First-principles data

Mg3ZnSe4 [Pmn21, orthorhombic] was studied in r2SCAN, where its volume equals 25.4 Å^3/atom. LaCeN2 [R-3m, rhombohedral] was studied in r2SCAN, where its volume equals 17.3 Å^3/atom. Within r2SCAN, ZrNb2Fe9 [R-3m, rhombohedral] is found to have a volume of 13.6 Å^3/atom. Ca2AsI [R-3m, rhombohedral] was studied in HSE06, where its volume equals 31.3 Å^3/atom. As measured, it has a volume of 31.10 Å³/atom (diffraction). B31 nickel monosilicide was studied in revTPSS, where its volume equals 11.7 Å^3/atom. In experiments on it, the volume is 12.15 Å³/atom (diffraction). Within r²SCAN+rVV10, Ag2SeO4 (silver selenate) [Fddd, orthorhombic] is found to have a volume of 13.9 Å^3/atom. As measured, it has a volume of 14.60 Å³/atom (diffraction). Within r²SCAN+U, V2Si4O11 [P-1] is found to have a volume of 11.5 Å^3/atom. moncheite (platinum ditelluride) was studied in r2SCAN, where its volume equals 26.1 Å^3/atom. Measurements on it find a volume of 24.43 Å³/atom (diffraction).